According to PBE, TaNb2CN2 (space group P-6m2) has a ΔHf of -0.88 eV atom⁻¹.
At the PBE level, HfZrCAs (space group P3m1, No. 156) shows a ΔHf of -0.83 eV atom⁻¹.
At the TPSS level, double perovskite Ba2MgWO6 (space group Fm-3m) (remark: doubtful: it includes the strain energy of another functional's geometry) shows a ΔHf of -2.81 eV atom⁻¹.
At the r²SCAN level, ordered Ta₀.₅Nb₀.₅Ru (space group P4/mmm, No. 123) shows a ΔHf of -0.33 eV atom⁻¹.
At the PBEsol level, HgAl₂C₂ (space group P3̄m1, No. 164) shows a ΔHf of 0.49 eV atom⁻¹.
According to PBEsol, ScPb₃Se₄ (space group Pm3̄m, No. 221) has a ΔHf of -0.68 eV atom⁻¹.
According to WC, NaNCO (space group R3m, No. 160) (remark: doubtful: it includes the strain energy of another functional's geometry) has a ΔHf of -0.94 eV atom⁻¹. In experiments on it, the formation enthalpy is -405 kJ/mol (298.15 K, critically evaluated thermochemical data).
According to LDA, TiSb2 (space group I4/mcm) has a ΔHf of -0.48 eV atom⁻¹.
According to PET-OMAD-S (machine-learned potential), Al2NP (space group P-4m2) has a ΔHf of -0.76 eV atom⁻¹.
According to SCAN, LiTlGe (space group F4̄3m, No. 216) has a ΔHf of -0.16 eV atom⁻¹.
According to PBE, MoTiGe₂Si₂ (space group F222, No. 22) has a ΔHf of -0.35 eV atom⁻¹.
According to r²SCAN, Au₂Bi (space group Fd3̄m, No. 227) has a ΔHf of 0.02 eV atom⁻¹.
At the PBEsol level, 3R-copper indium oxide shows a ΔHf of -1.19 eV atom⁻¹.
At the LDA level, MoRu2Al (space group Fm-3m) shows a ΔHf of -0.29 eV atom⁻¹.
At the SCAN level, YTi₃N₄ (space group Pm3̄m, No. 221) (remark: doubtful: it includes the strain energy of another functional's geometry) shows a ΔHf of -1.74 eV atom⁻¹.
According to PBE, ScCu₂ (space group I4/mmm, No. 139) has a ΔHf of -0.26 eV atom⁻¹.
According to r²SCAN, TiAlRu₂ (space group P4/mmm, No. 123) has a ΔHf of -0.83 eV atom⁻¹.
According to PET-OMat-S (machine-learned potential), InAl₂N₃ (space group I4̄m2, No. 119) has a ΔHf of -0.89 eV atom⁻¹.
At the PBE level, nickeline (nickel arsenide) (space group P6₃/mmc, No. 194) (remark: doubtful: it includes the strain energy of another functional's geometry) shows a ΔHf of -0.26 eV atom⁻¹. In the lab, it shows a formation enthalpy of -72 kJ/mol (hexagonal, 298 K).
According to LDA, Ta2RhCu (space group I4/mmm) (remark: doubtful: it includes the strain energy of another functional's geometry) has a ΔHf of -0.15 eV atom⁻¹.
At the r²SCAN level, RuCu (space group P-6m2) shows a ΔHf of 0.34 eV atom⁻¹.
According to PET-OMAD-S (machine-learned potential), SrMg₂Si₂ (space group P3̄m1, No. 164) has a ΔHf of -0.06 eV atom⁻¹.
At the LAK level, LaRu₂Si₂ (space group I4/mmm, No. 139) shows a ΔHf of -0.94 eV atom⁻¹.
At the PBEsol level, CaAl₂Si₂ (space group P3̄m1, No. 164) shows a ΔHf of -0.31 eV atom⁻¹.